Simulation summary

crystal & symmetry & case & functional & remark & volume per atom [Å³/atom] & lab value \\
\hline
InSc$_{4}$N$_{5}$ & I4/m & - & GGA-PBEsol & - & 11.5 & - \\
Bi$_{4}$Se$_{3}$Te$_{3}$ & R3m & uniaxial strain ε = +1.6% along [11-20] & HSE06+D3 & - & 31.8 & - \\
TiMnIrSn & F-43m & - & SCAN & - & 14.7 & - \\
TiW$_{2}$Al$_{6}$ & C222 & P = 6 GPa & GGA-PBEsol & - & 14.9 & - \\
BiNbO4 & I41/a & - & CHGNet 0.3.0 (machine-learned potential) & - & 13.8 & BiNbO4 (P-1): volume = 13.55 Å³/atom (diffraction) \\
BaScAuTe3 & Cmcm & -1.6% biaxial strain in the (001) plane & HSE & - & 29.7 & - \\
Zr$_{3}$GeO$_{8}$ & I-42m & P = 1.5 GPa & HSE & - & 10.8 & Zr3GeO8 (I-42m) at ambient pressure: volume = 10.91 Å³/atom (diffraction) \\
Ta$_{3}$TiRh$_{4}$Cu$_{16}$ & P-43m & P = 8 GPa & GGA-PBEsol & - & 12.1 & - \\
Pb$_{2}$NbO$_{4}$ & I4/mmm & - & LDA & - & 14.6 & - \\
YGe$_{3}$ & I4/mmm & - & HISS & - & 19.7 & - \\
Zn$_{4}$SbP$_{3}$Br$_{4}$ & Cm & - & PET-OMAD-S+D3(BJ) (machine-learned potential) & - & 23.8 & - \\
TiSiP & P4/nmm & - & LDA & - & 14.1 & - \\
RuPd$_{2}$Si$_{4}$ & R-3m & - & LDA & - & 15.0 & - \\
Al$_{3}$Mo$_{2}$Cu & P4/mmm & (001) in-plane biaxial strain of -2% & PET-OMAD-S (machine-learned potential) & - & 14.3 & - \\
BaAgBr$_{6}$ & C2/m & - & GGA-PBEsol & - & 30.4 & - \\
W$_{3}$VTe$_{8}$ & P-6m2 & - & rev-vdW-DF2 & - & 25.8 & - \\
C$_{2}$GeSi & R3m & (0001) in-plane biaxial strain of -3% & r2SCAN+rVV10 & - & 11.3 & - \\
Cd$_{6}$HgSe$_{7}$ & R3m & - & Stillinger-Weber (force field) & - & 27.7 & - \\
BaMg$_{2}$Ag$_{4}$ & I4/mmm & - & r²SCAN & - & 22.3 & - \\
K$_{2}$TaAlO$_{6}$ & Fm-3m & - & GGA-PBEsol & - & 11.9 & - \\
B$_{2}$Al$_{5}$P$_{7}$ & R3m & P = 8 GPa & CHGNet 0.3.0 (machine-learned potential) & doubtful: it relaxed to a cell whose proportions differ from the given one's by over 8% & 16.3 & - \\
BaYMn$_{4}$P$_{4}$ & P4/mmm & - & SevenNet-l3i5 (machine-learned potential) & - & 16.5 & - \\
Ta$_{7}$Cr & I4/mmm & - & r2SCAN+rVV10 & - & 17.1 & - \\
C$_{2}$H$_{8}$ClN$_{5}$O & P-1 & uniaxial strain ε = -1.5% along [001] & r2SCAN+D3(BJ) & - & 9.3 & unstrained C2H8ClN5O (P-1): volume = 9.67 Å³/atom (120 K, diffraction) \\
ZrPd$_{5}$Ga & P4/mmm & - & SG4 & - & 15.8 & - \\
VWMo$_{2}$Se$_{8}$ & Imm2 & - & GFN1-xTB (tight binding) & doubtful: it relaxed to a cell whose proportions differ from the given one's by over 8% & 18.6 & - \\
Co$_{3}$CuNi$_{4}$ & P2/m & - & EAM (force field) & - & 11.1 & - \\
Ru2Co11NiZn2 & I4/mmm & -1% biaxial strain in the (001) plane & PET-OMat-S (machine-learned potential) & - & 11.3 & - \\
NiCuF$_{6}$ & R-3 & - & GGA-PBEsol & - & 11.0 & - \\
K$_{2}$InGaTe$_{4}$ & C2 & - & GGA-PBEsol & - & 37.2 & - \\
Nb$_{3}$Ir$_{2}$PdZnIn$_{2}$ & Amm2 & - & MACE-MPA-0 (machine-learned potential) & - & 16.8 & - \\
NaBaTiBiO6 & F-43m & - & r²SCAN & - & 13.3 & - \\